[LDA] rock-salt BaTe in Fm-3m, +3.6% uniaxial strain along [001]: mean atomic volume = 41.8 Å³/atom [measured: unstrained BaTe (Fm-3m): volume = 42.62 Å³/atom (diffraction)]
[RPBE] cubic RbNiF3 in Pm-3m: mean atomic volume = 14.7 Å³/atom [measured: RbNiF3 (P63/mmc): volume = 14.10 Å³/atom (diffraction)]
[PBE] SnSi3O8 in Cmmm, Cmmm order: mean atomic volume = 9.1 Å³/atom
[LDA] VGe2Sb in R3m, +1.2% biaxial strain in the (0001) plane: mean atomic volume = 19.1 Å³/atom
[PBEsol] K2ScCuI6 in Fm-3m: mean atomic volume = 36.1 Å³/atom
[rev-vdW-DF2] NbHfSe2Te2 in P2/m: mean atomic volume = 25.6 Å³/atom
[PBEsol] Hg2PF in R3m: mean atomic volume = 23.1 Å³/atom
[EAM (force field)] CoAl2 in I4/mmm: mean atomic volume = 15.2 Å³/atom
[PET-OMat-S (machine-learned potential)] ilmenite MgTiO3, ε_[11-20] = -1%, uniaxial: mean atomic volume = 10.5 Å³/atom [measured: unstrained MgTiO3 (R-3): volume = 10.26 Å³/atom (diffraction)]
[PBE] Pt4GeSi3 in Cmc21, +1% biaxial strain in the (001) plane: mean atomic volume = 16.0 Å³/atom
[PET-MAD-S 1.6+D3(BJ) (machine-learned potential)] Sb2Se2Te in R3m, (0001) in-plane biaxial strain of -1.5%: mean atomic volume = 28.5 Å³/atom [measured: unstrained Sb2Se2Te (R3m): volume = 28.79 Å³/atom (diffraction)]
[CHGNet 0.3.0 (machine-learned potential)] marcasite-type RuP2, (100) in-plane biaxial strain of +3% (remark: doubtful: it relaxed to a cell whose proportions differ from the given one's by over 8%): mean atomic volume = 15.2 Å³/atom [measured: unstrained RuP2 (Pnnm): volume = 14.42 Å³/atom (diffraction)]